DFT results

CVMo [P-3m1], 4 + 4 superlattice by rev-vdW-DF2 -> DOS within ~0.4 eV of E_F 0.574 states/eV per atom
Nb₅Cu [Cmmm, No. 65] by WC -> DOS within ~0.4 eV of E_F 1.036 states/eV per atom
Sc₂Os₃Co [R3̄m, No. 166] by MACE-MPA-0 (machine-learned potential) -> E_f -0.36 eV/atom
Sr₃MgSe₂S₂ [P4mm, No. 99], superlattice with a 2 + 2 repeat by SCAN+rVV10 (remark: doubtful: it includes the strain energy of another functional's geometry) -> E_f -2.10 eV/atom
wurtzite GaP by PBEsol -> incompressibility 85 GPa; vs experimental value: GaP (cubic, F-43m): bulk modulus = 89 GPa
HfZrCN [P3̄m1, No. 164], superlattice with a 4 + 4 repeat by r2SCAN-L -> DOS within ~0.4 eV of E_F 0.229 states/eV per atom
CoSiGe [P4/nbm, No. 125], superlattice with a 2 + 2 repeat by PBEsol -> DOS within ~0.4 eV of E_F 0.393 states/eV per atom
MgAl2S4 [I-4] by B3LYP -> theoretical band gap 4.99 eV; vs experimental value: MgAl2S4 (Pnma): band gap = 4.14 eV (single crystal, 300 K, optical energy gap)
Nb5RuGe2 [P-4m2] by PBEsol -> E_f -0.42 eV/atom
CoRu₂Sb [P4/mmm, No. 123] by HSE06 (remark: not the ground state) -> total magnetic moment per atom 0.86 Bohr magnetons per atom
LaYFe₂C₄ [P1, No. 1], superlattice with a 1 + 1 repeat by PBEsol (remark: doubtful) -> E_f -0.28 eV/atom
Zr₂CuAsP [P3m1, No. 156], superlattice with a 2 + 2 repeat by MS2 (remark: doubtful: it includes the strain energy of another functional's geometry) -> E_f -0.98 eV/atom
C15 NbCr₂ by HSE06 (remark: doubtful: it includes the strain energy of another functional's geometry) -> E_f 0.72 eV/atom; vs experimental value: formation enthalpy = -8.701 kJ/mol (drop solution calorimetry)
MgSnSb2 [I-42d] by HSE06 -> V/N 34.6 Å^3/atom
Nb₂NiPt [P2/m, No. 10], superlattice with a 4 + 4 repeat by r2SCAN -> average distance between Pt and its 12 nearest neighbours 2.814 Å, average distance between Ni and its 12 nearest neighbours 2.734 Å
CdI2-type VTe₂ by rev-vdW-DF2 -> V/N 24.7 Å^3/atom; vs experimental value: VTe2 (C2/m): volume = 24.47 Å³/atom (diffraction)
TlRbLi₂Te₂ [P4mm, No. 99] by PBEsol (remark: doubtful) -> electron effective mass m* 0.39 m_e
AlCo2 [Fd-3m] by MS1 (remark: doubtful: the run may have ended in a false, metastable or unconverged electronic or spin state) -> total magnetic moment per atom 0.57 Bohr magnetons per atom
NbSeTe, sheet, two layers, turned 180°, Se over Nb by LDA -> DOS within ~0.2 eV of E_F 1.030 states/eV per atom
HfNi₄Ag [F4̄3m, No. 216] by RPA@r2SCAN -> E_f -0.28 eV/atom
ordered Mo₀.₅W₀.₅Al₅ [P312, No. 149], superlattice with a 1 + 1 repeat by BLYP -> E_f -0.21 eV/atom
VB [Pnma] by PBEsol -> DOS within ~0.4 eV of E_F 0.301 states/eV per atom
Nb₂Se₃ [P2₁/m, No. 11] by HSE06 -> E_f -1.00 eV/atom
Co2CuPtNi2Si6 [Pm], 1 + 1 superlattice by MS2 -> DOS within ~0.4 eV of E_F 0.452 states/eV per atom
HgAsP [Pmma, No. 51], superlattice with a 1 + 1 repeat by PET-MAD-S 1.6 (machine-learned potential) (remark: doubtful: it relaxed to a cell whose proportions differ from the given one's by over 8%) -> E_f 0.04 eV/atom
SrCaAg₂P₂ [P3̄m1, No. 164] by PET-OMAD-S (machine-learned potential) -> polycrystalline shear modulus in the Voigt-Reuss-Hill approximation 37.12 GPa, Young's modulus (Voigt–Reuss–Hill average) 92.88 GPa, elastic stiffness c11 145.2 GPa, elastic stiffness c12 55.04 GPa, elastic stiffness c13 32.83 GPa, elastic stiffness c33 71.41 GPa
FePtMn₂Co₂Ni₂ [Amm2, No. 38], superlattice with a 1 + 1 repeat by SevenNet-0 (machine-learned potential) -> E_f -0.05 eV/atom
TaMoIr4Co2 [Pm], 1 + 1 superlattice by r2SCAN -> average distance between Mo and its 12 nearest neighbours 2.694 Å, average distance between Ta and its 12 nearest neighbours 2.706 Å
La2MgPb [Fm-3m] by r2SCAN -> E_f -0.46 eV/atom
ZrNbVMn [P4/mmm], 1 + 1 superlattice by r2SCAN -> DOS within ~0.4 eV of E_F 0.926 states/eV per atom
T-YTaO₄ by mBEEF -> electron effective mass m* 2.03 m_e
CuIrAl₁₀ [Pmmm, No. 47], superlattice with a 1 + 1 repeat by LDA -> DOS within ~0.4 eV of E_F 0.335 states/eV per atom